Calculated properties

| compound | space group | case | functional | volume per atom [Å3/atom] | experimental value |
|---|---|---|---|---|---|
| NiAuAgIn₂ | P3m1 | ε_[112̄0] = -2%, uniaxial | PET-OMat-S (machine-learned potential) | 19.5 | - |
| Y4Pt4GaSn | P4/mnc | - | PBEsol | 20.9 | - |
| AlSb | P6₃/mmc | - | r²SCAN-L | 23.4 | AlSb (F-43m): volume = 28.86 Å³/atom (diffraction) |
| LuF3 | Pm-3m | -1.2% uniaxial strain along [001] | MACE-MPA-0 (machine-learned potential) | 19.0 | - |